At the AM05 level, tetragonal Ta3WFe2 (No. 123) shows a calculated band gap of 0.00 eV.

When VIr (P4/mmm) is measured, the volume is 13.79 Å³/atom (diffraction). According to BLYP, L10 VIr (P4/mmm) has a volume of 14.4 Å³ per atom.

At the DFT (PBEsol) level, tetragonal Mn3B (No. 121) shows a density of states within about 0.4 eV of the Fermi level of 1.159 states/eV per atom.

At the DFT (PBEsol) level, LiMgAsO4 (I-4) shows a static dielectric constant of 5.3.

At the mBEEF level, tetragonal Zr5Ru4In (No. 123) (+2.4% uniaxial strain along [100], other dimensions held) shows an energy relative to the unstrained cell of 9.333 meV/atom and a uniaxial stress, positive in tension of 7.090 GPa.

According to SevenNet-0 (machine-learned potential), monoclinic TaNb2Co2Al7 (No. 8) has a formation energy of -0.32 eV per atom.

At the DFT-LDA level, a sheet of Sn4Se3Te (+2.25% biaxial strain in its plane) shows an electron effective mass of 0.19 electron masses.

According to PET-MAD-S 1.6 (machine-learned potential), tetragonal TaNb6 (No. 139) has an elastic constant C44 of 6.25 GPa, a Poisson's ratio (Hill average) of 0.447, a longitudinal speed of sound in a polycrystal of 3.617 km/s, a transverse speed of sound in a polycrystal of 1.119 km/s and an elastic Debye temperature of 144.2 K.

At the HSE06 hybrid DFT level, Sc2SnSb (Cmcm) shows a calculated band gap of 0.00 eV.

According to HSE06 hybrid DFT, monoclinic AuAgBr5 (No. 12) (remark: doubtful: the cells may differ in a second way, such as a distortion that only some of them made, so their differences needn't come from the stated change) has a density of states within about 0.2 eV of the Fermi level of 0.096 states/eV per atom.

At the EV93 level, hexagonal La3MnSb5 (No. 193) (on the lattice of La3TiSb5) shows a magnetic moment of 0.39 μB per atom.

At the r2SCAN+rVV10 level, monoclinic MoSnS2Se2 (No. 12) (on the lattice of HfSnS2Se2) shows a bulk modulus of 18 GPa.

According to r2SCAN+rVV10, tetragonal NbRu5CuAl5 (No. 119) has a density of states within about 0.4 eV of the Fermi level of 0.355 states/eV per atom.

According to DFT (PBEsol), orthorhombic Mg8S3O2SeTe2 (No. 25) has a volume of 21.8 Å³ per atom.

According to r2SCAN meta-GGA, tetragonal La2Cu3ZnSn4 (No. 115) has a volume of 21.9 Å³ per atom.

According to PET-MAD-S 1.6 (machine-learned potential), ilmenite CdSnO3 (+2.4% uniaxial strain along [1-100]) has an energy relative to the unstrained cell of 4.060 meV/atom and a uniaxial stress, positive in tension of 4.188 GPa.

At the DFT-LDA level, Sn2MnSe3S3 (Cm) (+0.5% biaxial strain in the (001) plane) shows a magnetic moment of 0.33 μB per atom.

At the rVV10 level, C4H3IN2 (Pnma) (remark: doubtful: the cells may differ in a second way, such as a distortion that only some of them made, so their differences needn't come from the stated change) shows a calculated smallest direct gap of 2.774 eV.

At the DFT (PBEsol) level, P2-NaCoO2 (+1.5% shear strain between [1-100] and [0001]) (remark: doubtful) shows an electron effective mass of 1.05 electron masses.

According to HSE06 hybrid DFT, orthorhombic LuGa2Al4P7 (No. 44) has a calculated band gap of 1.75 eV.

At the DFT (PBEsol) level, trigonal Ga4NP3 (No. 156) (at 6 GPa) shows a volume of 16.9 Å³ per atom.

Experimentally, LiLa2RuO6 (P21/c) has a volume of 12.20 Å³/atom (diffraction). According to PET-OMat-S+D3(BJ) (machine-learned potential), LiLa2RuO6 (P21/c) has a volume of 12.2 Å³ per atom.

At the RPA@r2SCAN level, trigonal Na2MnF6 (No. 162) (no spin) shows an energy relative to the ferromagnetic start of 1617 meV per Mn atom.

According to DFT (PBEsol), InGaAl4As4P2 (Cm) (on the lattice of InGaAl4Sb4P2) (remark: doubtful: the gap is so narrow that the bands may be inverted) has an electron effective mass of 0.03 electron masses.